{"compound": "Al₃S₂", "space_group": "R-3m, no. 166", "method": "HSE03", "calculated band-gap energy [eV]": 0.00}
{"compound": "Rb2SnCl4I2", "space_group": "I4/mmm", "method": "DD-r²SCANH", "calculated band-gap energy [eV]": 3.57}
{"compound": "C₂H₁₈CdN₂O₁₂S₂", "space_group": "P-1, no. 2", "system": "pressure: 1.5 GPa", "method": "HSE06+D3(BJ)", "calculated band-gap energy [eV]": 6.64}
{"compound": "ZnCoBa₂O₂S₂", "space_group": "P3m1, no. 156", "method": "B3PW91", "calculated band-gap energy [eV]": 3.18}
{"compound": "MoWNbS₆", "space_group": "Cm, no. 8", "method": "DFT-HSE06", "calculated band-gap energy [eV]": 0.00}
{"compound": "MnP", "space_group": "Pnma", "method": "DFT-r2SCAN", "calculated band-gap energy [eV]": 0.00, "lab value": "band gap = 0 eV (a metal, no gap)"}
{"compound": "Al₂In₃P₃As₂", "space_group": "R3m, no. 160", "system": "ε_biax = -3.6% in the (0001) plane", "method": "DFT-r2SCAN", "calculated band-gap energy [eV]": 0.92}
{"compound": "ScGe₂SbTe₅", "space_group": "P3m1, no. 156", "method": "rev-vdW-DF2", "calculated band-gap energy [eV]": 0.40}
{"compound": "Ga₂MnV₃C₂", "space_group": "P-3m1, no. 164", "system": "P-3m1 ordering, 17% unlike pairs", "method": "DFT-r2SCAN", "calculated band-gap energy [eV]": 0.00}
{"compound": "BiCdCsBr₆", "space_group": "P-31c, no. 163", "method": "DFT-r2SCAN", "calculated band-gap energy [eV]": 3.98}
{"compound": "GaInSSe", "space_group": "P6₃mc, no. 186", "method": "vdW-DF-cx", "calculated band-gap energy [eV]": 0.68}
{"compound": "SNF₃", "space_group": "Pnma, no. 62", "method": "rev-vdW-DF2", "calculated band-gap energy [eV]": 3.83}
{"compound": "MgPd3", "space_group": "Pmmn", "system": "at 12 GPa", "method": "vdW-DF3-opt1", "calculated band-gap energy [eV]": 0.00}
{"compound": "BaMg2La", "space_group": "Fm-3m", "method": "DFT (LDA)", "calculated band-gap energy [eV]": 0.00}
{"compound": "HfZr2S2Te3Se", "space_group": "P1", "system": "Cm order with 44% unlike pairs", "method": "r²SCAN+D3(BJ)", "calculated band-gap energy [eV]": 0.00}
{"compound": "Ir₃Ta", "space_group": "Pmmn, no. 59", "method": "DFT-HSE06", "calculated band-gap energy [eV]": 0.00}
{"compound": "CdCoRhTi", "space_group": "I-4m2, no. 119", "system": "in the TiRhCoIn lattice", "method": "HISS", "calculated band-gap energy [eV]": 0.00}
{"compound": "Sc₃O", "space_group": "P6₃/mcm, no. 193", "method": "HSE12s+SOC", "calculated band-gap energy [eV]": 0.00}
{"compound": "AgNCO", "space_group": "Pm, no. 6", "method": "GW (G0W0 from HSE06)", "calculated band-gap energy [eV]": 3.71}
{"compound": "FeBaS₂O₈", "space_group": "P-3m1, no. 164", "system": "+1.5% [0001] uniaxial strain", "method": "PBEsol+DMFT", "calculated band-gap energy [eV]": 5.04}
{"compound": "BaSr2Ca3", "space_group": "P4/mmm", "system": "-2% biaxial strain in the (100) plane", "method": "DFT-HSE06", "calculated band-gap energy [eV]": 0.00}
{"compound": "magnesium tetraboride", "space_group": "Pnma, no. 62", "system": "ε_biax = +2.4% in the (001) plane", "method": "DFT-HSE06", "calculated band-gap energy [eV]": 0.56}
{"compound": "WOCl2", "space_group": "C2/m", "system": "at 1.5 GPa", "method": "DFT-HSE06", "calculated band-gap energy [eV]": 0.00}
{"compound": "GaBPAs", "space_group": "R3m, no. 160", "system": "ε_biax = -1.2% in the (0001) plane", "method": "DFT-r2SCAN", "calculated band-gap energy [eV]": 0.81}